| compound | symmetry | case | method | remark | result | observed |
|---|---|---|---|---|---|---|
| Ag₃SbSe₃ | R-3, #148 | substitutional bismuth on the antimony site (Bi(Sb)), 1 in 4 | r2SCAN+rVV10+SOC | doubtful: it includes the strain energy of another functional's geometry | substitution energy -0.24 eV | - |
| Zr₂RuPd | P4/mmm, #123 | (110) slab, 9.1 Å film | HSE06 | doubtful: it includes the strain energy of another functional's geometry | surface energy 1.60 J/m2 | - |
| Ba₂La₄Sb₃O₂ | I4/mmm, #139 | - | PBEsol | - | elastic constant C33 86.09 GPa; elastic constant C44 23.10 GPa; Poisson's ratio (Hill average) 0.277; longitudinal speed of sound in a polycrystal 3.858 km/s; transverse speed of sound in a polycrystal 2.144 km/s; elastic Debye temperature 230.1 K | - |
| LaSF | P-6m2, #187 | (11-20) slab, 8.2 Å film | HSE12s | - | calculated band gap 2.93 eV | bulk LaSF (tetragonal, PbFCl type, P4/nmm): optical gap = 3.0 eV (diffuse reflectance) |
| WPt₈ | I4/mmm, #139 | substitutional palladium on the platinum site (Pd(Pt)) (next to 10 Pt and 2 W), 1 in 24 | r2SCAN+SOC | doubtful: it includes the strain energy of another functional's geometry | substitution energy -0.06 eV | - |
| Cr₂GaC MAX phase | - | substitutional boron on the carbon site (B(C)), 12.5% B | r2SCAN | - | density of states within about 0.4 eV of the Fermi level 0.784 states/eV per atom | - |
| ordered Mg₀.₂Zn₀.₈Se₀.₂Te₀.₅S₀.₃ | Pm, #6 | - | SevenNet-l3i5 (machine-learned potential) | - | transverse speed of sound in a polycrystal 2.027 km/s; elastic Debye temperature 228.0 K | - |
| MnFe₃Ni₂ | P4mm, #99 | - | PBEsol | - | density of states within about 0.2 eV of the Fermi level 1.190 states/eV per atom; spin polarisation near the Fermi level -45.91 %; largest spin moment on one atom 3.047 μB | - |
| ordered Sr₀.₅Ca₀.₅I₂ | P2/m, #10 | freestanding sheet, 2 layers | r2SCAN+D3(BJ) | - | hole mass (harmonic mean over directions) 3.060 m_e | - |
| ordered GaP₀.₆As₀.₄ | Imm2, #44 | (100) slab, 7.8 Å film | HSE06 | - | calculated band gap 1.84 eV | bulk GaP0.6As0.4 (alloy, F-43m): band gap = 2.1 eV (300 K) |
| NbS₂F₂ | P-1, #2 | freestanding sheet, 2 layers | HISS | - | electron affinity 3.24 eV | - |
| Nb₆CN₂ | P-31m, #162 | (10-10) slab, 18.4 Å film | PBEsol | - | surface energy 2.99 J/m2 | - |
| Fe₅Sn | C2/m, #12 | (110) slab, 14.2 Å film | HSE06 | doubtful: it includes the strain energy of another functional's geometry | surface energy 1.84 J/m2 | - |
| RuRh4Al5 | P4/mmm | (110) surface, 8.4 Å film | HSE06 | - | density of states within about 0.2 eV of the Fermi level 0.306 states/eV per atom | - |
| ZrAl8B18 | R-3m | far pair | r2SCAN | - | lattice constant a 9.013 Å; lattice constant c 20.10 Å; shortest distance between the two Zr atoms 5.204 Å | - |
| D019 TiCo₃ | - | - | r2SCAN | doubtful | density of states within about 0.2 eV of the Fermi level 1.067 states/eV per atom; spin polarisation near the Fermi level -78.60 %; largest spin moment on one atom 1.419 μB | - |